DFT results

crystal, space group, system, observed, method, remark, result
LaSc2LuO6, P3m1, on the lattice of LaY2LuO6, -, DFT (r2SCAN), -, mean nearest-neighbour (NN) spacing 2.192 Å; mean first-shell distance ⟨R⟩ for the Sc site 2.289 Å
Tl2Na2TiTe4, C222, -, -, DFT (r2SCAN), without LO-TO splitting, top zone-centre optical mode 288 cm^-1
N5 Ta4 V1, No. 187, -, -, DFT (r2SCAN), -, formation energy from the elements -1.30 eV atom⁻¹
In4NP2As, Cm, -, -, mBEEF, -, formation energy from the elements -0.13 eV atom⁻¹
Al2 C1 O1, No. 166, -, -, DFT (LDA), -, electron effective mass 0.30 m_e
Al3 As2 P1, No. 186, under uniaxial strain of -3% in the [1-100] direction, -, GFN1-xTB (tight binding), -, energy difference ΔE with respect to the unstrained lattice 5.142 meV atom⁻¹; σ_uniaxial (tensile > 0) -2.473 GPa
Ga3Al2P2Sb3, R3m, -, -, SCAN, -, computed minimum direct band gap 0.508 eV
Na3 S4 Ta1, No. 121, -, -, vdW-DF-cx, -, computed VBM–CBM gap 2.75 eV
Ga2 In5 P7, No. 160, -, -, DFT-PBEsol, -, formation energy from the elements -0.24 eV atom⁻¹
Ba1 Ca1 Si2 Zn2, No. 164, fixed BaCaZn2Ge2 cell, -, DFT-PBEsol, without LO-TO splitting, top zone-centre optical mode 277 cm^-1
Ag3 Na1 Se4 Zr1, No. 215, -, -, M08-HX, -, computed minimum direct band gap 4.969 eV
Al1 Cu2, No. 139, fixed Au2Al cell, -, hybrid DFT (HSE06), -, lowest q = 0 optical phonon frequency ν_opt (minus sign if imaginary) 89.50 cm^-1
MoPt2-type WPt2, -, -, -, DFT-PBEsol, -, crystallographic density D_x 21.22 g cm⁻³; mean nearest-neighbour (NN) spacing 2.718 Å; a-axis lattice constant 2.763 Å; lattice constant b 3.933 Å; unit cell dimension c 8.263 Å; mean bond length between the Pt site and its 12 nearest neighbours 2.769 Å
Cu1 Mo2 Ru1, No. 225, -, -, BEEF-vdW, -, density of states within about 0.2 eV of the Fermi energy 1.392 states/eV per atom; average Fermi velocity 2.979 10⁵ m/s; polarization-averaged intraband plasma energy 5.525 eV; direction-averaged ρλ 6.291 10⁻¹⁶ Ω m²
Mg2V2O7, P-1, +1.6% uniaxial strain along [100], unstrained Mg2V2O7 (P-1): volume = 12.13 Å³/atom (diffraction), MACE-MPA-0 (machine-learned potential), -, average volume per atom 12.9 Å³ per atom
Be1 Hg1 Te3 Zn1, No. 156, -, -, PET-MAD-S 1.6 (machine-learned potential), -, single-crystal elastic constant C44 20.70 GPa; Poisson's ratio from the Hill-averaged bulk and shear moduli 0.290; longitudinal wave velocity of the polycrystalline aggregate 3.450 km/s; transverse wave speed c_T in a polycrystalline solid 1.875 km/s; Debye temperature from elastic constants 203.3 K
In1 S3 Sb1, No. 36, under uniaxial strain of +2.4% in the [010] direction, -, HSE06+D3(BJ), without LO-TO splitting, top zone-centre optical mode 335 cm^-1
CrSi, P213, -, volume = 12.33 Å³/atom (diffraction), DFT-PBEsol, -, average volume per atom 11.8 Å³ per atom
Be1 Hg3 Se2 Te2, No. 160, -, -, DFT-PBEsol, -, lowest q = 0 optical phonon frequency ν_opt (minus sign if imaginary) 15.91 cm^-1
Cl3 Co1 Tl1, No. 194, -0.8% (10-10) biaxial strain, -, DFT-PBEsol, -, net magnetization 0.60 μB/atom
S4 Se2 Ti1 V2, No. 164, -, -, vdW-DF-cx, -, density of states within about 0.2 eV of the Fermi energy 0.400 states/eV per atom; DOS spin polarization near E_F 17.97 %; highest spin moment of any atom 0.984 μ_B
Al1 Ni1 Ru1 Ti1, No. 216, -, -, rMS-RPBEl, -, average volume per atom 13.4 Å³ per atom
Se1 Te5, No. 1, -, -, DFT-PBEsol, -, average distance between Se and its 2 nearest neighbours 2.714 Å
In1 N1 O1 Zn1, No. 26, -, -, DFT (LDA), without LO-TO splitting, top zone-centre optical mode 587 cm^-1
Cu2 Pt1 Rh1, No. 225, -, -, WC, -, density of states within about 0.2 eV of the Fermi energy 1.671 states/eV per atom; average Fermi velocity 2.216 10⁵ m/s; DOS spin polarization near E_F -15.59 %; highest spin moment of any atom 0.341 μ_B
Al1 As2 In3 P2, No. 25, -, -, r2SCAN+SOC, doubtful: it includes the strain energy of another functional's geometry, formation energy from the elements -0.44 eV atom⁻¹
C1 Si3, No. 8, -, -, HISS, -, density of states within about 0.4 eV of the Fermi energy 0.029 states/eV per atom
SnMo3Se8, R-3, -, -, hybrid DFT (HSE06), -, computed VBM–CBM gap 0.00 eV
Al1 Ca1 Ge1 H1, No. 156, -, -, hybrid DFT (HSE06), -, average volume per atom 17.8 Å³ per atom
Zn2CoNi, C2/m, -, -, DFT-PBEsol, without LO-TO splitting, top zone-centre optical mode 285 cm^-1
N2 O1 Ti2, No. 139, -, -, PBEsol on HSE06 bands + spin-orbit coupling, -, "one-third of the trace of the electron mobility tensor at 300 K 300.4 cm² V⁻¹ s⁻¹; electron mobility perpendicular to the c axis at 300 K 449.7 cm² V⁻¹ s⁻¹; electron mobility along the c axis at 300 K 1.833 cm² V⁻¹ s⁻¹; orientation-averaged mobility of holes at 300 K 134.6 cm² V⁻¹ s⁻¹; basal-plane hole mobility at 300 K 201.0 cm² V⁻¹ s⁻¹; μ_h,c (300 K) 1.850 cm² V⁻¹ s⁻¹"
Ag3 Al1, No. 44, -, -, DFT (r2SCAN), -, average volume per atom 16.7 Å³ per atom